First-principles data

With r²SCAN, we obtain for a Ta<sub>2</sub>PtC(10-12) slab (P6<sub>3</sub>/mmc) a workfunction of 3.96 eV.
Calculations on hexagonal dysprosium(III) oxide with r²SCAN yield a mean atomic volume of 13.4 Å3/atom. When Dy2O3 (Ia-3) is measured, the volume is 15.01 Å³/atom (diffraction).
Calculations on BaYScO<sub>4</sub> (Pnma) with r²SCAN yield a total magnetic moment per atom of 0.00 μB/atom.
Calculations on GeAsS3F (C2/m) with r2SCAN+rVV10 yield a G-modulus of 12 GPa and a Young's modulus of elasticity of 29 GPa.
Calculations on Cu<sub>16</sub>Cd<sub>7</sub>PdSi<sub>8</sub>Te<sub>8</sub>S<sub>24</sub> (Cm) with HSE yield a theoretical density of 4.78 g/cm^3 and an energy above the convex hull of competing phases of 63 meV/atom.
With r²SCAN, we obtain for W<sub>4</sub>BeB<sub>4</sub> (Cmcm) an energy above the convex hull of competing phases of 52 meV/atom.
With r²SCAN, we obtain for Cu<sub>2</sub>Ni<sub>2</sub>Te<sub>5</sub>Se (Pmmn) a G-modulus of 24 GPa and a Young's modulus of elasticity of 64 GPa.
With r²SCAN, we obtain for V5W4S (Cmcm) a weighted surface energy of the Wulff shape of 2.16 J/m², a percentage area of the main crystallographic form in the equilibrium habit of 49 %, an equilibrium morphology flatness of 1.96, an elongation of the Wulff shape of 1.04, an equilibrium morphology sphericity of 0.83 and a 5 nm particle formation energy of -0.009 eV per atom.
Calculations on TaWS (P4/nmm) with vdW-DF3-opt2 yield a mean atomic volume of 16.3 Å3/atom.
With HSE, we obtain for K<sub>2</sub>CuVTe<sub>4</sub> (Fddd) a calculated energy band gap of 0.85 eV.
Calculations on ZnCrF7 (Imma) with r2SCAN+rVV10 yield a formation energy per atom of -2.49 eV per atom.
With r²SCAN, we obtain for Ti<sub>2</sub>WRe (Fm-3m) a total magnetic moment per atom of 0.00 μB/atom.
Calculations on cadmium indium selenide (CdIn<sub>2</sub>Se<sub>4</sub>) (P-42m) with a fit to the RPA's screening (on r2SCAN's bands) yield a range-separation parameter μ of 1.18 Å⁻¹.
Calculations on the (111) surface of LiSrOF (Pnma) with r²SCAN yield a specific surface energy of 0.79 J/m².
Calculations on Na2Si2O5 (P2/c) with r²SCAN yield a formation energy per atom of -2.71 eV per atom. In experiments on Na2Si2O5 (phase not stated), the formation enthalpy is -2473.6 kJ/mol (298 K).
With HSE, we obtain for Al<sub>5</sub>AsP<sub>4</sub> (Cmc2<sub>1</sub>) a calculated energy band gap of 2.59 eV.
With r²SCAN, we obtain for Ba<sub>2</sub>Ca<sub>13</sub>Pt<sub>6</sub>In<sub>3</sub> (C2/m) a total magnetic moment per atom of 0.00 μB/atom.
With vdW-DF3-opt2, we obtain for KSr(NH)(NH<sub>2</sub>) (P2<sub>1</sub>/m) a theoretical density of 2.80 g/cm^3 and an energy above the convex hull of competing phases of 52 meV/atom.
With r²SCAN, we obtain for the (20-1) facet of ZnNi<sub>2</sub>O<sub>3</sub>(O<sub>2</sub>) (C2/m) a r²SCAN adsorption energy E<sub>ads</sub> of molecularly adsorbed H<sub>2</sub> of -0.06 eV.
With r2SCAN+rVV10, we obtain for Sc<sub>7</sub>GeS<sub>5</sub> (Cmcm) an elongation of the Wulff shape of 1.14, an equilibrium morphology flatness of 1.04, a percentage area of the main crystallographic form in the equilibrium habit of 53 %, a weighted surface energy of the Wulff shape of 1.10 J/m², a 5 nm particle formation energy of -1.672 eV per atom and an equilibrium morphology sphericity of 0.88.
With HSE, we obtain for Cd<sub>3</sub>AsCl<sub>3</sub> (Pm) a calculated E<sub>g</sub> (direct) of 1.73 eV and a calculated energy gap including spin-orbit interaction of 1.72 eV.
Calculations on a C interstitial in PaCo<sub>3</sub>B<sub>2</sub> (P6/mmm) with r²SCAN yield a binding energy of a single interstitial C atom of -1.43 eV, a V(host + one C atom) − V(host) of 8.6 Å^3 and a net cell magnetic moment change ΔM for one added C atom of -1.12 μ_B.
Calculations on Ti<sub>8</sub>TaSi<sub>15</sub>O<sub>47</sub>N (P1) with r2SCANh yield a formation energy per atom of -3.08 eV per atom.
Calculations on the (111) surface of Ni2B (I4/mcm) (no spin) with r²SCAN yield a workfunction of 4.95 eV.
With r²SCAN, we obtain for Li<sub>12</sub>Mg<sub>3</sub>Hf<sub>2</sub>Zr<sub>7</sub>N<sub>18</sub> (C2/m) a G-modulus of 125 GPa and a Young's modulus of elasticity of 296 GPa.
Calculations on In<sub>2</sub>GaN<sub>3</sub> (Cmc2<sub>1</sub>) with r2SCANh yield a formation energy per atom of -0.28 eV per atom.
Calculations on Rb<sub>2</sub>In<sub>3</sub>Re<sub>5</sub>O<sub>20</sub> (I-4) with r²SCAN yield a calculated energy band gap of 2.52 eV.
Calculations on KIr2O4 (Pmmn) with r²SCAN (remark: the magnetic order is undecided) yield a maximum atomic magnetic moment μ<sub>max</sub> of 0.25 μ_B, a saturation magnetization of 0.05 T, a magnitude of the spin polarisation of the Fermi-level density of states of 35 % and an energetic preference for ferromagnetism over the lowest-lying alternative ordering of 0.0 meV per magnetic atom.
Calculations on Ti<sub>3</sub>MoN<sub>4</sub> (I4/mmm) with r²SCAN yield a theoretical density of 6.38 g/cm^3, an energy above the convex hull of competing phases of 84 meV/atom, an atomisation energy per atom of 6.36 eV per atom and a density of states at the Fermi level of 0.53 per eV per atom.
Calculations on LaNiPdP<sub>2</sub> (P4/nmm) with r²SCAN yield a total magnetic moment per atom of 0.00 μB/atom.
Calculations on Cu<sub>2</sub>CdSnTe<sub>2</sub>Se<sub>2</sub> (Fmm2) with HSE yield a calculated E<sub>g</sub> (direct) of 0.49 eV.
With r²SCAN, we obtain for a K<sub>2</sub>Zn<sub>3</sub>O<sub>4</sub>(010) slab (C2/c) a specific surface energy of 0.56 J/m².